Simulation summary

- Pd (Fm-3m, cubic), +0.75% biaxial strain in the (001) plane: PBEsol room-temperature resistivity 8.4 μΩ cm; vs lab value: unstrained Pd (fcc, Fm-3m): resistivity = 10.8 μΩ cm (273 K)
- TaSiC2 (R-3m): PBEsol direction-averaged ρλ 10.43 10⁻¹⁶ Ω m², (ρλ)_ab 11.68 10⁻¹⁶ Ω m², ρλ product along [001] 8.583 10⁻¹⁶ Ω m², Poisson's ratio (Hill) 0.242, polycrystalline longitudinal elastic wave velocity v_l 7.320 km s⁻¹, polycrystalline shear wave velocity 4.272 km s⁻¹
- SiO2 (I41/amd, tetragonal): PBEsol (remark: without LO-TO splitting) highest-frequency Γ mode without LO–TO splitting 923 cm^-1; vs lab value: SiO2 (P42/mnm): highest zone-centre phonon = 966.2 cm⁻¹ (Raman)
- TiTaCN (P4/mmm): r2SCAN Θ_D (elastic) 680.0 K
- Rb2NaInF6 (Fm-3m), on the lattice of Cs2NaInF6: PBEsol ⟨d_NN⟩ 2.327 angstrom, mean Rb-site bond distance (CN = 12) 3.139 angstrom
- AgNCO (R3m, rhombohedral): GW (G0W0 from PBE) calculated min. direct gap 3.667 eV
- delafossite CuScO2 (R-3m, rhombohedral): PBEsol atomic volume 12.6 Å³ per atom; vs lab value: volume = 12.75 Å³/atom (diffraction)
- NbTiMo2 (Cmmm, orthorhombic): PET-OMAD-S (machine-learned potential) ΔE_f -0.07 eV per atom
- ZrB2 (P6/mmm, hexagonal), on the lattice of TiB2: PBEsol room-temperature resistivity 2.6 μΩ cm; vs lab value: unstrained ZrB2 (hexagonal, P6/mmm): resistivity = 9.2 μΩ cm
- AgAu (P3m1, trigonal): PBEsol crystal density 15.04 g/cm^3, ⟨d_NN⟩ 2.853 angstrom, unit-cell parameter a 2.853 angstrom, length of lattice vector c 9.552 angstrom, mean Au-site bond distance (CN = 12) 2.887 angstrom
- InCu2Sb (P-6m2, hexagonal): r2SCAN bulk modulus B 88 GPa
- HfPtSi (Pnma, orthorhombic): LDA atomic volume 15.5 Å³ per atom; vs lab value: volume = 15.91 Å³/atom (diffraction)